Q: What does HSE12 give for Ba2RuAlO6 (Fm-3m) (remark: not the ground state; doubtful: the differences between the cells may be largely numerical noise or rounding; without LO-TO splitting)?
A: The highest-frequency Γ mode without LO–TO splitting is 764 cm^-1.

Q: What does PET-OMat-S (machine-learned potential) give for F6LiMoTl (P312) (remark: without LO-TO splitting)?
A: The highest-frequency Γ mode without LO–TO splitting is 555 cm^-1.

Q: What does PET-OMAD-S+D3(BJ) (machine-learned potential) give for CuGaS2 (copper gallium sulfide) (P-4m2) (in the CuGaSe2 lattice) (remark: without LO-TO splitting)?
A: The highest-frequency Γ mode without LO–TO splitting is 280 cm^-1.
In the lab, unstrained CuGaS2 (chalcopyrite, I-42d) shows a highest zone-centre phonon of 372 cm⁻¹ (Raman spectroscopy).

Task: estimate the PET-MAD-S 1.6 (machine-learned potential) result for AuBaPSr (F-43m) (remark: without LO-TO splitting).
Answer: highest-frequency Γ mode without LO–TO splitting 152 cm^-1

Task: estimate the HSE result for AgGaSe2 (silver gallium selenide) (R-3m) (remark: without LO-TO splitting).
Answer: highest-frequency Γ mode without LO–TO splitting 219 cm^-1
In experiments on AgGaSe2 (I-42d), the highest zone-centre phonon is 254.8 cm⁻¹ (Raman scattering).

Task: estimate the SevenNet-0 (machine-learned potential) result for BaCaCdSb2 (Cmc21) (remark: without LO-TO splitting).
Answer: highest-frequency Γ mode without LO–TO splitting 148 cm^-1

Task: estimate the GGA-PBEsol result for AlB8Nb2Ta (P6/mmm) (remark: without LO-TO splitting).
Answer: highest-frequency Γ mode without LO–TO splitting 866 cm^-1

Q: What does PET-OMat-S (machine-learned potential) give for AuCu5 (P-62m) (in the AuZn5 lattice) (remark: without LO-TO splitting)?
A: The highest-frequency Γ mode without LO–TO splitting is 130 cm^-1.

Q: What does rVV10 give for Br3Cu (C2/m) (remark: doubtful: the cells may differ in a second way, such as a distortion that only some of them made, so their differences needn't come from the stated change; without LO-TO splitting)?
A: The highest-frequency Γ mode without LO–TO splitting is 218 cm^-1.

Task: estimate the GGA-PBEsol result for BiNbO4 (bismuth niobate) (Cmc2_1) (remark: without LO-TO splitting).
Answer: highest-frequency Γ mode without LO–TO splitting 857 cm^-1
Measurements on BiNbO4 (Pnna) find a highest zone-centre phonon of 894 cm⁻¹ (powder, Raman scattering at room temperature).

Task: estimate the r²SCAN result for kesterite-type copper zinc germanium sulfide (+3% biaxial strain in (100), no Poisson relaxation) (remark: without LO-TO splitting).
Answer: highest-frequency Γ mode without LO–TO splitting 337 cm^-1

Q: What does GGA-PBEsol give for Ga2LaMgNi2 (P-3m1) (remark: without LO-TO splitting)?
A: The highest-frequency Γ mode without LO–TO splitting is 306 cm^-1.